| formula | symmetry | case | functional | result | experiment |
|---|---|---|---|---|---|
| Bi2O5Te | Aem2 | - | HSE06 | calculated minimum vertical gap between the valence and conduction bands 3.14 eV | band gap 3.21 eV |
| Ga2InAs3 | Cc | - | r²SCAN | cell volume per atom 24.5 Å^3/atom | - |
| RhTaGe | Pnma | (210) surface plane | r²SCAN | specific surface energy 1.99 J m-2 | - |
| Nd4PbTe3 | I4/mmm | - | r²SCAN | ρ_calc 7.41 g cm⁻³; energy above the lowest-energy combination of other phases -5 meV per atom; DOS at the Fermi level 0.41 per eV per atom | - |
| MgSm2Se4 | Fd-3m | - | r2SCAN+rVV10 | elastic shear modulus 19 GPa; Young's modulus 52 GPa | - |
| AlCa3N3 | P63/m | - | r²SCAN | E_form -1.14 eV per atom | - |
| La2NiO4 | Cmce | - | r²SCAN | E_form -2.97 eV per atom | - |
| HfPd6Sn | P4/mmm | - | BEEF-vdW | net magnetic moment μ 0.00 μ_B/atom | - |